DFT results

crystal & symmetry & case & theory & remark & result & experimental value \\
\hline
tantalum vanadium oxide TaVO₅ & Pm & - & GGA-PBE & doubtful & mean electron effective mass 0.84 m_e & - \\
zinc-blende AlP & F-43m & - & GGA-PBEsol & - & volume 20.4 Å³/atom & - \\
lead hafnium tin oxide Pb₂HfSnO₆ & Pmm2 & - & GGA-PBEsol & - & volume 13.9 Å³/atom & - \\
WAsBr & P-6m2 & - & MACE-MPA-0 (machine-learned potential) & doubtful: it includes the strain energy of another functional's geometry & formation energy 0.16 eV/atom & - \\
WMoTe4 & - & sheet, +2.4% biaxial strain in its plane & r²SCAN & - & lowest optical phonon at the zone centre (negative if imaginary) 70.93 cm⁻¹ & - \\
La2ScRuO6 & Fm-3m & - & rSCAN & - & density of states within about 0.2 eV of the Fermi level 0.310 states/eV per atom; spin polarisation near the Fermi level -99.64 %; largest spin moment on one atom 0.798 μB & - \\
scandium indium gallium oxide ScInGa₂O₆ & R3 & (0001) in-plane biaxial strain of +1.5% & PBE0 & - & calculated smallest direct gap 5.062 eV & - \\
Heusler LiAg2Sn & Fm-3m & - & GGA-PBEsol & - & volume 17.6 Å³/atom & volume 17.90 Å³/atom (293 K, diffraction) \\
beta-lutetium disilicate & - & uniaxial strain ∥ [100]: +2.4%, transverse dimensions constant & PET-OMat-S (machine-learned potential) & - & energy relative to the unstrained cell 6.488 meV/atom; uniaxial stress, positive in tension 6.674 GPa & - \\
MoO₃ (molybdic anhydride) & Cmcm & - & r2SCAN+rVV10 & doubtful: it includes the strain energy of another functional's geometry & formation energy -2.09 eV/atom & MoO3 (Pnma): formation enthalpy -745.3 kJ/mol (298 K, Kubaschewski thermochemical tables) \\
calcium magnesium antimonide CaMg₂Sb₂ & P-3m1 & - & GW (G0W0@PBE) & - & calculated band gap 1.43 eV & - \\
Ga₃PAsSb & Cm & - & PBE+D3(BJ) & - & volume 24.0 Å³/atom & - \\
BaCu intermetallic & P6₃/mmc & - & GGA-PBE & - & density of states within about 0.2 eV of the Fermi level 0.653 states/eV per atom & - \\
rock-salt magnesium monoxide & - & +1.5% strain applied along the [111] axis & LDA & - & calculated band gap 4.88 eV & unstrained MgO (rock salt, Fm-3m): band gap 7.83 eV \\
ordered W₀.₅Mo₀.₅N & P-3m1 & (0001) in-plane biaxial strain of +2.4% & LDA & - & calculated band gap 0.00 eV & - \\
β-mercury(II) sulfide & - & - & revPBE & - & shear modulus (Hill average) 15.50 GPa; Young's modulus (Hill average) 41.70 GPa; elastic constant C11 55.61 GPa; elastic constant C12 39.57 GPa; elastic constant C44 24.04 GPa; Poisson's ratio (Hill average) 0.345 & C11 81.3 GPa (cubic), C12 62.2 GPa (β, 300 K), C44 26.4 GPa (cubic) \\
ThPt₂ intermetallic & Fd-3m & - & GGA-PBEsol & without LO-TO splitting & highest zone-center phonon frequency 221 cm-1 & - \\
WO₃ (tungstia) & P-42₁m & (001) in-plane biaxial strain of -0.75% & AM05 & - & calculated smallest direct gap 0.967 eV & unstrained WO3 (P21/c): smallest direct gap 3.5 eV (direct optical gap, photoelectrochemical) \\
4H-carborundum & - & - & PBE+D3(BJ) & - & lowest optical phonon at the zone centre (negative if imaginary) 190.9 cm⁻¹; mean electronic relative permittivity 7.070 & electronic permittivity 6.56 (4-layer polytype, in the basal plane, long-wavelength limit of Cauchy fit to measured indices) \\
ordered Sc₀.₅In₀.₅N & R-3m & - & GGA-PBE & doubtful & mean electron effective mass 0.22 m_e & - \\
SbBPAs & R3m & - & BLYP & - & calculated band gap 0.00 eV & - \\
Sn₃VS₆Se₂ & P2/m & (001) in-plane biaxial strain of -0.8% & LDA & - & net magnetic moment 0.06 μB/atom & - \\
InGaSe2 & - & sheet & GGA-PBE & - & ionization energy 5.90 eV & - \\
manganese iron telluride Mn₂FeTe₃ & R32 & (0001) in-plane biaxial strain of -2.25% & GGA-PBEsol & - & net magnetic moment 1.61 μB/atom & - \\
Co₄GeBi & P-6m2 & - & GGA-PBE & - & volume 13.4 Å³/atom & - \\
palladium platinum nickel silicide PdPt₂NiSi₄ & Pm & - & r²SCAN & - & lattice constant a 5.458 Å; lattice constant b 3.515 Å; lattice constant c 5.943 Å; density 9.722 g/cm³; mean distance to the nearest neighbour 2.374 Å; β of the conventional cell 90.06 ° & - \\
Mo₂CB & R-3m & - & LDA & - & calculated band gap 0.00 eV & MoC0.5B0.5 (alloy, orthorhombic, Cmcm): band gap 0 eV (a metal, no gap) \\
TiP (titanium(III) phosphide) & P6₃/mmc & - & GGA-PBE & doubtful: the average over energy may be far from the value at the Fermi level itself, and can even change the other way & density of states within about 0.2 eV of the Fermi level 0.360 states/eV per atom & - \\
MgCaGe₂Si₂ & R3m & -4.5% strain applied along the [1-100] axis & GGA-PBEsol & - & mean transverse strain 1.383 % & - \\
Ba2OI2 & Cmmm & +1% uniaxial strain along [010] & GGA-PBE & - & volume 36.3 Å³/atom & - \\
SnBr₄ (tetrabromostannane) & P2₁/c & - & r2SCAN+D3(BJ) & - & mean electron effective mass 0.73 m_e & - \\
InCdS₂Br & C2/m & - & PBE+D3(BJ) & - & calculated smallest direct gap 1.488 eV & - \\